Simulation summary

Formula; Space group; Case; Theory; Remark; Result; observed
BiSb3Se4Te2; #6; -; SevenNet-l3i5+D3(BJ) (machine-learned potential); -; "Voigt–Reuss–Hill shear modulus 16.72 GPa; Hill Young's modulus E_H 43.63 GPa; ν_H 0.305"; -
HfZrSiGeO8; #82; -; MACE-MPA-0+D3(BJ) (machine-learned potential); -; "Voigt–Reuss–Hill shear modulus 95.64 GPa; Hill Young's modulus E_H 251.6 GPa; C11 400.7 GPa; C12 170.5 GPa; C13 149.3 GPa; C33 322.1 GPa"; -
SnGeS2Se2; #6; two-dimensional structure, 2 layers thick; vdW-DF-C09; doubtful; EA 5.58 eV; -
titanium monoselenide; #62; (001) face, t_film = 15.7 Å; PW91; -; work function Φ 3.98 eV; -
Ni2GeSi; P21/m; -; MACE-MPA-0 (machine-learned potential); -; incompressibility 150 GPa; -
TaNbP2; Imm2; (010) surface, 10.0 Å film; DFT-PBE; -; surface energy σ 2.69 J/m2; -
Ta2NbCo3Ge2Si; #38; -; DFT-PBEsol; -; "ρ_calc 11.00 g/cm3; mean NN distance 2.436 Å; cell parameter a 3.661 Å; b-axis lattice constant 10.71 Å; lattice constant c 6.197 Å; average distance d_avg from Nb to the 15 nearest atoms 2.876 Å"; -
rhombohedral tungsten disulphide; -; two-dimensional structure, 2 layers thick; DFT-r2SCAN; doubtful; IP 5.45 eV; WS2 (R3m): ionisation energy 5.74 eV (film, 1 layer)
Mo3Al; #71; (010) face, t_film = 4.4 Å; DFT (LDA); -; work function Φ 4.96 eV; -
Al2PSb; #156; (11-20) face, t_film = 6.1 Å; DFT-r2SCAN; -; "mean NN distance 2.413 Å; film thickness (nucleus to nucleus) 4.880 Å; minimum atomic pair distance r_min 2.308 Å"; -
ScIn3Al2N6; P3m1; neutral N vacancy (site 2 of 6), 36-atom cell, from the pure elements; DFT-r2SCAN; doubtful: it includes the strain energy of another functional's geometry; defect formation energy 2.56 eV; -
Ga4Al2P3SbAs2; #8; -; MACE-MPA-0 (machine-learned potential); -; formation energy per atom -0.39 eV/atom; -
PtNiTe2; R3m; neutral Te vacancy (next to 3 Ni), under +1.5% of biaxial strain in the (0001) plane, 28-atom cell, from the pure elements; rev-vdW-DF2; -; defect formation energy 1.95 eV; -
SnCdTe2; #166; neutral Sn vacancy defect (Vac_Sn), supercell size: 28 atoms; DFT-PBEsol; -; "mean radial displacement of the defect's first coordination shell (positive outward) 0.005 Å; maximum displacement of a host atom from its unrelaxed position 0.114 Å"; -
fcc cobalt; -; -; PET-OMat-S (machine-learned potential); -; incompressibility 169 GPa; bulk modulus 182 GPa (300 K)
Cd2MgZnTe4; #111; -; DFT-PBEsol; -; volume 32.1 Å^3/atom; -
SnPb3O4; #107; -; rev-vdW-DF2; -; "cell parameter a 5.628 Å; lattice constant c 10.01 Å; ρ_calc 8.429 g/cm3; mean NN distance 2.266 Å; average layer spacing d_avg 5.003 Å"; -
PtNiGeSi; #26; (010) face, t_film = 17.7 Å; DFT-PBE; -; density of states N(E) averaged over approximately E_F ± 0.2 eV 0.409 states/eV per atom; -
CdHgSSe; R3m; Zn substituting for Cd, 1 in 7; DFT-PBEsol; -; "cell parameter a 4.215 Å; lattice constant c 20.60 Å; average distance from the dopant site to its 4 nearest neighbors 2.418 Å; per-atom volume change ΔV/V_0 -1.659 %"; -
CuBS2; #122; Si dopant on a B site (Si_B), sublattice concentration 1/8; DFT-r2SCAN; -; substitution energy 1.90 eV; -
Ge5SiN8; Pm; neutral N vacancy (site 1 of 8), 28-atom cell; DFT-PBE; doubtful; "total spin moment per cell 0.255 μB; max. atomic spin moment m_s 0.021 μB"; -
In4AsP3; P-43m; -; DFT (LDA); -; formation energy per atom -0.21 eV/atom; -
LiMnAs; #129; (100) face, t_film = 3.8 Å; PET-OMat-S (machine-learned potential); not the ground state; surface energy σ 0.71 J/m2; -
tantalum(V) nitride; #63; (001) face, t_film = 15.4 Å; RPBE; -; IP 4.30 eV; Ta3N5 (orthorhombic, Cmcm): ionisation energy 6.2 eV (nanostructure, UPS)
RhGe; Pnma; (001) surface, 9.7 Å film; DFT-PBE; -; density of states N(E) averaged over approximately E_F ± 0.2 eV 0.531 states/eV per atom; -
LiIn; #221; -; DFT-PBEsol; -; density of states N(E) averaged over approximately E_F ± 0.4 eV 0.312 states/eV per atom; -
Si3Ge2Sn; #44; neutral Si-on-Sn antisite defect (Si_Sn), supercell size: 30 atoms; DFT-PBE; -; "mean radial displacement of the defect's first coordination shell (positive outward) -0.175 Å; maximum displacement of a host atom from its unrelaxed position 0.177 Å"; -
RhNi2Al3; C2/m; -; MACE-MPA-0 (machine-learned potential); -; lowest zone-centre optic mode frequency (negative when imaginary) 93.97 cm-1; -
Mg2Cd3Te5; Cm; neutral Mg interstitial, 30-atom cell, from the pure elements; DFT-r2SCAN; -; defect formation energy 1.57 eV; -
ZrMn4Al8; #139; Ga dopant on an Al site (Ga_Al) (14-fold site), 6.25% Ga doping; DFT-PBEsol; -; density of states N(E) averaged over approximately E_F ± 0.4 eV 0.669 states/eV per atom; -
MgGeN2; R3m; (11-20) surface, 4.8 Å film; PET-MAD-S 1.6 (machine-learned potential); -; surface energy σ 1.50 J/m2; -
Mo3CoB3; #63; Pd dopant on a Co site (Pd_Co), sublattice concentration 1/6; PET-OMat-S (machine-learned potential); -; substitution energy 1.39 eV; -